r2SCAN+D3 predicts that rutile iridium oxide has a lattice constant a of 4.476 angstrom and a c-axis lattice parameter of 3.158 angstrom. When it is measured, a = 4.498, c = 3.154 Å (tetragonal). QSGW with the vertex predicts that cadmium thiogallate (CdGa₂S₄) (geometry: r2SCAN) has a calculated lowest direct bandgap of 3.84 eV. As measured, it has a smallest direct gap of 3.25 eV (thiogallate, 300 K, forbidden transition, optical). HSEsol gives L21 Mn₂VAl a formation energy from the elements of -0.35 eV per atom. QSGW gives cotunnite-type stannous chloride (Pnma, no. 62) (structure from r2SCAN with the rVV10 vdW correction) a calculated lowest direct bandgap of 5.73 eV. In experiments on it, the band gap is 3.9 eV (300 K, diffuse reflectance). HSE06+D3 gives Mg2Si (Fm-3m) an ε_∞ of 12.5. Measurements on Mg2Si (Fm-3m) find an electronic permittivity of 13.3. r2SCAN+rVV10, corrected for spin-orbit coupling predicts that rhombohedral silver tantalate (R3c, no. 161) has a formation energy from the elements of -2.27 eV per atom. optB86b-vdW gives cesium manganese bromide (P6₃/mmc, no. 194) an incompressibility of 18 GPa. r2SCANh predicts that alpha-beryllium oxide (remark: the highest polar mode's) has a TO(Γ) frequency of 745 cm^-1. In experiments on it, the zone-centre TO phonon is 725 cm⁻¹ (wurtzite, single crystal, E1). BLYP predicts that rock-salt strontium sulfide has a TO(Γ) frequency of 161 cm^-1. In the lab, SrS (Fm-3m) shows a zone-centre TO phonon of 194 cm⁻¹ (NaCl type). vdW-DF-cx gives rhenium tetraboride (P6₃/mmc, no. 194) an aggregate shear modulus of 224 GPa, an E_iso of 543 GPa, an isotropic Poisson's ratio of 0.212, a second-order elastic constant C11 of 572 GPa, a second-order elastic constant C12 of 132 GPa and a second-order elastic constant C13 of 123 GPa. HISS predicts that CaZn₂N₂ (P3̄m1, no. 164) (geometry: r2SCAN) has a calculated lowest direct bandgap of 2.62 eV. In experiments on it, the band gap is 1.9 eV (crystalline CaZn2N2, powder, 300 K, optical absorption). DFT (LDA) predicts that potassium metavanadate (Pbcm, no. 57) has an average volume per atom of 14.4 Å3/atom. Measurements on it find a volume of 15.87 Å³/atom (diffraction). B3LYP gives Ba₃GeS₅ (Pnma, no. 62) (structure from r2SCAN with the rVV10 vdW correction) a calculated lowest direct bandgap of 3.58 eV. When it is measured, the band gap is 3.0 eV (orthorhombic, single crystal). PBE+D3 predicts that KSi2P3 (C2/c) has a formation energy from the elements of -0.38 eV per atom. G₀W₀@HSE06 gives orthorhombic iodine (Cmce, no. 64) (structure from r2SCAN with the rVV10 vdW correction) a calculated lowest direct bandgap of 2.55 eV. In experiments on I (Cmce), the band gap is 1.25 eV. PBE+D3 predicts that potassium cyanide (Pmmn, no. 59) has a formation energy from the elements of -0.30 eV per atom. Experimentally, KCN (I, Fm-3m) has a formation enthalpy of -113.47 kJ/mol (298.15 K, solution calorimetry).